Calculated properties

lanthanum aluminum telluride (LaAlTe₂) (Pm, #6), uniaxial strain ∥ [001]: -3.6% by SCAN0 → theoretical minimum direct band gap 1.543 eV
CN (Pnnm), -1.5% biaxial strain in the (010) plane by DFT (PBEsol) → theoretical minimum direct band gap 4.773 eV
Ca₂NCl (R3̄m, #166) by AM05 → theoretical minimum direct band gap 2.322 eV
calcium scandium oxide (CaSc₂O₄) (Cmcm, #63) by DFT (PBEsol) → theoretical minimum direct band gap 2.943 eV
GaAl4AsSb4 (R3m), +3% biaxial strain in the (0001) plane by HISS → theoretical minimum direct band gap 0.441 eV, strain-induced change in total energy 20.51 meV/atom, average in-plane stress (tensile positive) 3.753 GPa
Rb₂H₂Te (C2/c, #15), +1.6% biaxial (100) strain at constant perpendicular cell length by DD-RSH-CAM (remark: doubtful: the step to a band edge, which was taken from another method's bands, may not hold here) → theoretical minimum direct band gap 4.971 eV
AlGa₂PTe₃ (Cm, #8) by PBEsol0 → theoretical minimum direct band gap 1.401 eV
chalcopyrite MgSiAs₂, sheared by +1.8% between the [001] and [100] axes by HSE06 hybrid DFT → theoretical minimum direct band gap 1.792 eV [measured: unstrained MgSiAs2 (I-42d): optical gap 1.83 eV (at an unstated temperature)]
beryllium cadmium selenide (BeCdSe₂) (Pmn2₁, #31) by HSE06 hybrid DFT → theoretical minimum direct band gap 2.418 eV
NaLaTe2 (R-3m) by HSE06 hybrid DFT → theoretical minimum direct band gap 2.862 eV, harmonic mean of the directional hole effective masses 0.790 m_0
cesium rubidium lithium telluride (CsRbLi₂Te₂) (P4mm, #99) by PBE0 → theoretical minimum direct band gap 3.693 eV
ZrPdSn intermetallic (F4̄3m, #216), under biaxial strain of +1% in the (111) plane by DFT-LDA → theoretical minimum direct band gap 0.953 eV
indium gallium aluminum arsenide (InGa₂Al₃As₆) (Pmm2, #25) by DD-PBE0 → theoretical minimum direct band gap 1.376 eV
indium gallium aluminum antimonide (InGa₅AlSb₇) (R3m, #160) by HSE12s → theoretical minimum direct band gap 0.670 eV
magnesium zinc oxide (MgZn₄O₅) (I4̄m2, #119) by N12-SX → theoretical minimum direct band gap 2.938 eV [measured: Zn0.8Mg0.2O (alloy, Fm-3m): smallest direct gap 4.73 eV (film, abstract says band gap)]
rock-salt ScN (Fm3̄m, #225), uniaxial strain ∥ [111]: +3% by SCAN → theoretical minimum direct band gap 1.214 eV [measured: unstrained ScN (rock-salt, Fm-3m): smallest direct gap 2.1 eV]
gallium aluminum arsenide (Ga₂Al₃As₅) (Cm, #8) by HSE03 → theoretical minimum direct band gap 1.984 eV, harmonic mean of the directional hole effective masses 0.205 m_0, Voigt–Reuss–Hill shear modulus 44.98 GPa, VRH-averaged elastic modulus E 112.0 GPa, Poisson's ratio (Voigt–Reuss–Hill average) 0.245, Vickers hardness (empirical model) 6.792 GPa
sodium gold oxide (Na₃AuO) (Pm3̄m, #221) by HSE06 hybrid DFT → theoretical minimum direct band gap 1.778 eV
yttrium tungsten oxide (Y₆WO₁₂) (R3̄, #148) by HSE06 hybrid DFT → theoretical minimum direct band gap 4.777 eV
rubidium lithium cadmium oxide (RbLiCd₃O₄) (Cm, #8) by MN12-L → theoretical minimum direct band gap 0.917 eV
copper titanium telluride (Cu₄TiTe₄) (I4̄2m, #121) by WC+SOC → theoretical minimum direct band gap 1.056 eV
Rb2NaGaI4 (P2/m) by HSE06 hybrid DFT → theoretical minimum direct band gap 3.922 eV
magnesium cadmium zinc telluride (Mg₂Cd₂ZnTe₅) (R3m, #160) by HSE06 hybrid DFT → theoretical minimum direct band gap 2.042 eV
Zn₂Mg₃S₃Se₂ (R3m, #160), at a pressure of 2 GPa by CAM-B3LYP → theoretical minimum direct band gap 5.941 eV